Calculated properties

LDA run on InCu2Sb in Pmmm, #47 finished: mean atomic volume = 18.5 Å^3/atom
PBEsol run on Sn4GeTe5 in I4, #79 finished: mean atomic volume = 30.2 Å^3/atom
r²SCAN run on niobium monosulfide in Cm, #8 finished: mean atomic volume = 16.7 Å^3/atom [measured: NbS (P-6m2): volume = 15.55 Å³/atom (diffraction)]
GFN1-xTB (tight binding) run on β-Si3N4 in P63/m finished: mean atomic volume = 11.3 Å^3/atom [measured: volume = 10.39 Å³/atom (150 K, diffraction)]
r²SCAN run on TiNiGe in Pnma, -1.5% biaxial strain in the (001) plane finished: mean atomic volume = 13.5 Å^3/atom
MACE-MPA-0 (machine-learned potential) run on ScCdInO4 in R3m, #160 finished: mean atomic volume = 14.2 Å^3/atom
HSE06 run on Pb2Sn2SeTe3 in R3m, #160, -1% (0001) biaxial strain finished: mean atomic volume = 31.9 Å^3/atom
r2SCAN+rVV10 run on tetragonal scheelite bismuth vanadate, +3% (110) biaxial strain finished: mean atomic volume = 13.0 Å^3/atom [measured: unstrained BiVO4 (Pbcn): volume = 13.51 Å³/atom (diffraction)]
PET-MAD-S 1.6+D3(BJ) (machine-learned potential) run on In3Al2Sb5 in Imm2, #44 finished: mean atomic volume = 32.1 Å^3/atom
PBEsol run on Cs2NaAsBrCl5 in I4mm, #107 finished: mean atomic volume = 29.1 Å^3/atom
vdW-DF2 run on IrAg2Cu3 in P2/m, #10 finished: mean atomic volume = 15.8 Å^3/atom
SOGGA11 run on CaIrCuSi2 in I-4m2, #119 finished: mean atomic volume = 17.3 Å^3/atom
MACE-MPA-0 (machine-learned potential) run on TaNb3AsBi3 in Pmm2, #25, +2.4% axial strain in the [010] direction finished: mean atomic volume = 21.6 Å^3/atom
LDA run on 2H-niobium disulfide in P63/mmc, #194, -1.2% (0001) biaxial strain finished: mean atomic volume = 17.2 Å^3/atom
PET-OMAD-S (machine-learned potential) run on LaPt2Ga in R-3m, #166 finished: mean atomic volume = 20.6 Å^3/atom
PBEsol run on AlGaPSb in Pmc21, #26 finished: mean atomic volume = 24.2 Å^3/atom
N12 run on Cu2ZnTiS4 in I-42m, #121 finished: mean atomic volume = 18.4 Å^3/atom
SCAN run on Pb2Sn2Se2TeS in Pmm2, #25 finished: mean atomic volume = 29.3 Å^3/atom
HSE06 run on Zr2PtPd in Amm2, #38 finished: mean atomic volume = 18.9 Å^3/atom
AM05 run on wurtzite ZnO in P63mc finished: mean atomic volume = 11.8 Å^3/atom [measured: volume = 11.90 Å³/atom (293 K, diffraction)]
AM05 run on ScInZnSe3 in Cmcm finished: mean atomic volume = 23.9 Å^3/atom
SevenNet-l3i5 (machine-learned potential) run on CdMg3Se3Te in R3m, #160 finished: mean atomic volume = 29.4 Å^3/atom
HSE06 run on sodium in Im-3m, #229, -0.75% (111) biaxial strain (remark: doubtful: the k-mesh, or the interpolation on it, may be too coarse) finished: mean atomic volume = 37.1 Å^3/atom [measured: unstrained Na (Im-3m): volume = 37.71 Å³/atom (5 K, diffraction)]
BLYP run on LuAuTe2 in R-3m, #166 finished: mean atomic volume = 38.5 Å^3/atom
r²SCAN run on PbMg2CdTeSSe2 in P1, #1 finished: mean atomic volume = 29.6 Å^3/atom
HSE06 run on aluminum tantalate in C2/c, #15 (remark: doubtful) finished: mean atomic volume = 9.5 Å^3/atom [measured: AlTaO4 (C2/m): volume = 11.73 Å³/atom (diffraction)]
r²SCAN run on In5P4Sb in R3m, #160 finished: mean atomic volume = 27.5 Å^3/atom
HSE06 run on Nb4CuIn in I422, #97 finished: mean atomic volume = 17.7 Å^3/atom
LDA run on LiIn3P2Se2 in P-4m2, #115 finished: mean atomic volume = 24.7 Å^3/atom
PET-OMat-S (machine-learned potential) run on CuTlSe2 in I-42d finished: mean atomic volume = 26.6 Å^3/atom [measured: volume = 24.81 Å³/atom (diffraction)]
HISS run on TaMoSi in Fmmm, #69 finished: mean atomic volume = 15.0 Å^3/atom
PBEsol run on RbKAs2F8 in C2, #5 finished: mean atomic volume = 18.1 Å^3/atom